Compound & Symmetry & Case & experiment & Functional & Remark & Result \\
\hline
RhCo$_4$ & I4/mmm & - & - & DFT (PBEsol) & - & net magnetization 1.4 μB per atom \\
NiCu$_2$ (0001) & P-3m1 & 12.2 Å thick film & - & EAM (force field) & - & γ$_{surf}$ 2.1 J m-2 \\
Zr2Ni2Au & P4/mbm & W substituting for Zr, 1 in 12 & - & hybrid DFT (HSE06) & - & density of states within about 0.4 eV of the Fermi energy 0.468 states/eV per atom \\
AgAuS2 & P-1 & Cd substituting for Ag, 1 in 9 & - & PET-OMAD-S (machine-learned potential) & - & substitution energy -0.7 eV \\
CuSnBi & F-43m & Sb substituting for Sn, 1 in 8 & - & DFT (r2SCAN) & - & substitution energy 0.2 eV \\
Li2TeO4 & P4122 & - & volume = 10.82 Å³/atom (diffraction) & DFT (PBEsol) & - & cell volume per atom 11 Å³/atom \\
TiTaIr$_2$ (110) & P4/mmm & 6.1 Å thick film & - & DFT (r2SCAN) & - & mean nearest-neighbor separation 2.652 Å; extent of the slab's atomic coordinates along the surface normal 4.521 Å; min. internuclear distance 2.577 Å \\
Sc2ZrCo3 & P-3m1 & Mn substituting for Co (next to 4 Sc and 4 Zr), 1 in 18 & - & DFT (PBEsol) & - & unit-cell parameter a 4.387 Å; lattice parameter c 10.73 Å; average distance from the dopant site to its 8 nearest neighbors 2.685 Å; relative variation of the volume per atom -0.283 % \\
LaPtAs & P6$_3$/mmc & neutral La vacancy (V$_\text{La}$), 24 atoms per supercell & - & r2SCAN+SOC & - & density of states within about 0.4 eV of the Fermi energy 0.390 states/eV per atom \\
pseudobrookite-type MgTi$_2$O$_5$ & - & Cu dopant on a Ti site (Cu$_\text{Ti}$), 8.33% Cu substitution & undoped MgTi2O5 (pseudobrookite, Cmcm): band gap = 3.4 eV & PBE0 & doubtful & calculated largest E$_g$ near the Fermi energy 2.384 eV \\
La$_2$PdCuGe$_2$ & P-6m2 & neutral Cu vacancy (V$_\text{Cu}$), 24 atoms per supercell & - & hybrid DFT (HSE06) & - & density of states within about 0.4 eV of the Fermi energy 0.391 states/eV per atom \\
Nb$_2$W$_3$Si$_3$C$_8$ & P3m1 & In dopant on a Nb site (In$_\text{Nb}$) (site 1 of 2), 25% In substitution & - & DFT (PBEsol) & - & density of states within about 0.4 eV of the Fermi energy 0.425 states/eV per atom \\